1. LaFCl<sub>2</sub> [R3m], +1% uniaxial strain along [1-100]: PET-MAD-S 1.6+D3(BJ) (machine-learned potential) V/N 23 A^3/atom
2. CuPtPTe<sub>2</sub> [Cmc2<sub>1</sub>]: MACE-MPA-0 (machine-learned potential) V/N 22 A^3/atom
3. RhLiRbF<sub>6</sub> [P312]: SevenNet-0 (machine-learned potential) V/N 17 A^3/atom
4. Co<sub>3</sub>Ta [P6<sub>3</sub>/mmc]: hybrid DFT (HSE06) V/N 11 A^3/atom [observed: Co3Ta (Pm-3m): volume 12.36 Å³/atom (diffraction)]